Computed values

According to r2SCAN meta-GGA, the point defect Li_i in O3 Pb1 Zr1 in Pbam has a change in cell volume induced by one extra lithium atom of 14.7 Å3 and a change in total magnetization of the cell upon insertion of one Li atom of 0.00 μB.
According to r2SCAN meta-GGA, the (001) surface of ScZr2Bi in I-4 has an E_surf of 1.14 J/m^2.
According to r2SCAN meta-GGA, beta′-NbRu has a mean atomic volume of 15.8 A^3/atom. In experiments on it, the volume is 15.88 Å³/atom (diffraction).
At the an estimate of Ce³⁺'s light (PBEsol ΔSCF and a learned potential's force constants, scaled to measurement) level, Ba2 Cl1 F7 Zn2 in P21/m shows an estimated photon energy of 5d → 4f emission from trivalent cerium of 4.16 eV.
According to r2SCAN meta-GGA, Cd1 Li2 S4 Si1 in Pmn21 has a hydrogenic donor binding energy of 98.4 meV, an orbit radius of a donor electron in the hydrogenic model of 10.2 Å and an ε_static (point-charge screening) of 7.3.
According to r²SCAN+rVV10, a Ca1 Si2 Zn2(100) slab in C2/m has an E_vac − EF of 4.28 eV.
At the r²SCAN+D4 level, Sb1 Te2 Ti2 in R-3m shows a magnetization M of 0.00 μ_B/atom.
According to r²SCAN+rVV10, SrZrGeO5 in C2/c has a modulus of rigidity (G) of 38 GPa and a Young's modulus E of 102 GPa.